Calculated properties

r2SCAN gives Ti₁₃Ir₈Sn₃O₃ in R3̄m, No. 166 a net magnetic moment of 0.0 μB per atom.

r2SCAN gives NdCrB₄ in Pbam, No. 55 a volume of 11 Å³ per atom.

the study of doping limits (r2SCAN+rVV10, against HSE06's band edges) predicts that In3TiSe3S2 in P3 has a n-type doping limit below the conduction-band bottom of -2.32 eV and a p-type doping limit above the valence-band top of 0.59 eV.

r2SCAN predicts that ZnBeTe₂ in Pna2₁, No. 33 has a volume of 25 Å³ per atom.

r2SCAN, against HSE06's band edges predicts that As on Se's site in Zn2Al2Se5 in C2 has a defect's donor level, below the conduction-band bottom of 2.62 eV, a defect's acceptor level, above the valence-band top of 1.50 eV, a defect's deepest level, from the nearer band edge of 1.50 eV, a peak of the defect's emission of 0.97 eV and a defect's classical barrier to capture of 0.43 eV.

r2SCAN gives a (001)-oriented Sc₂Zr₅GeS₁₄ surface in P1̄, No. 2 a surface energy of 0.1 J/m².

r2SCAN predicts that the (11-20) surface of 6H-GaAs in P63mc has a surface energy of 0.7 J/m². Measurements on GaAs (F-43m) find a surface energy of 0.73 J/m² (single crystal, (110) face, indentation bend fracture).

r2SCAN predicts that Hf₄InPb₂N₂ in P6₃/mmc, No. 194 has a volume of 19 Å³ per atom.

r2SCAN+rVV10 predicts that SnTeO₄F₂ in P2₁/c, No. 14 has a volume of 12 Å³ per atom.

the study of doping limits (r2SCAN+rVV10, against HSE06's band edges) gives silver mercury iodide in P2/m, No. 10 a p-type doping limit above the valence-band top of 0.04 eV and a n-type doping limit below the conduction-band bottom of 0.68 eV.

r2SCAN predicts that SrRuSi2 in Cmcm has a formation energy of -0.6 eV per atom.

r2SCAN+rVV10 gives a (051)-oriented La₂Th surface in Immm, No. 71 a work function of 3.2 eV.

r2SCAN predicts that ScSBr in Pmmn, No. 59 has an electronic permittivity by r2SCAN of 5.19.

r2SCAN predicts that a (112̄0)-oriented BaCaSiO₄ surface in P3, No. 143 has a surface energy of 1.0 J/m².

r2SCAN+rVV10 gives CoAlO₂(OH)₂ in Pm, No. 6 a volume of 8 Å³ per atom.

r2SCAN+U+rVV10 gives CaNi4O8 in P63/mmc a density of 4.37 g/cm³ and an energy above competing phases of 46 meV/atom.

r2SCAN gives a (111)-oriented Ra₂CeRuO₆ surface in Fm3̄m, No. 225 (on: anion) an adsorption energy of H on an anion of -1.36 eV.

r2SCAN+rVV10 predicts that monoclinic LaBiOS₂ has a volume of 23 Å³ per atom.

r2SCAN gives Be₁₃C₅N₂ in I4̄m2, No. 119 a density of 2.52 g/cm³, an energy above competing phases of 52 meV/atom and a cohesive energy of 5.32 eV/atom.

r2SCAN+U+rVV10 gives Fe₂O(NO₃)₄ in C2, No. 5 a formation energy of -0.6 eV per atom.

r2SCAN gives LaTa₂Ru₃ in P4/mmm, No. 123 a surface energy of the lowest termination of the easiest face of 0.78 J/m² and a work function of the lowest termination of the easiest face of 2.00 eV.

revTPSS predicts that V₂CrB₆ in P6/mmm, No. 191 (remark: the magnetic order is undecided) has a net magnetic moment of 0.1 μB per atom.

r2SCAN predicts that SnGe₂ in I4₁/amd, No. 141 has a shear modulus of 39 GPa and a Young's modulus of 96 GPa.

HSE06 predicts that HgAl₂Te₄ in I4̄2m, No. 121 (carriers: holes) has a hole mass in HSE06, in the lightest direction of 0.38 mₑ, a hole mass in HSE06, in the heaviest direction of 0.69 mₑ, an assured density-of-states mass of the holes in HSE06 of 0.38 mₑ, a complexity factor of the holes in HSE06 of 0.8, an assured complexity factor of the holes in HSE06 of 0.8 and a least vertical distance from the holes' band to the next, near its edge, in HSE06 of 0.14 eV.

r2SCAN gives Li19Zr9CN17 in Cm a volume of 10 Å³ per atom.

r2SCAN+rVV10 predicts that rocksalt strontia in Fm3̄m, No. 225 has a formation energy of -3.0 eV per atom. Measurements on SrO (Fm-3m) find a formation enthalpy of -592 kJ/mol (NaCl type, 298 K).

r2SCAN+rVV10 gives SrSiF in R-3m a volume of 20 Å³ per atom.

r2SCAN predicts that a (100)-oriented MgRhSn₂ surface in P2₁/c, No. 14 has a work function of 4.2 eV.

r2SCAN gives Fe₃Ga₄ in C2/m, No. 12 a largest atomic moment of 2.54 μB, a magnetisation of 0.00 T, a size of the spin polarisation at Fermi level of 0.00 % and a lead of parallel spins over the best other order of -9 meV per magnetic atom. When it is measured, the ordered moment is 1.38 μB (base-centered monoclinic, powder, for Fe, Moessbauer spectroscopy) and the net moment is 0.643 μB/atom (at a low temperature, from the saturation magnetisation, on a single crystal).

HSE06 gives MgBeSn₂P₄ in I4̄, No. 82 a calculated least direct gap of 1.96 eV, a calculated band gap with spin-orbit coupling of 1.86 eV, a density of 3.69 g/cm³ and an energy above competing phases of 36 meV/atom.

r2SCAN+rVV10 predicts that YCuS₂ in C2/m, No. 12 has a calculated band gap of 1.4 eV.

DD-RSH-CAM with spin-orbit coupling gives magnesium metastannate in P2₁/c, No. 14 a calculated excess of the least direct gap over the band gap by DD-RSH-CAM of 0.14 eV.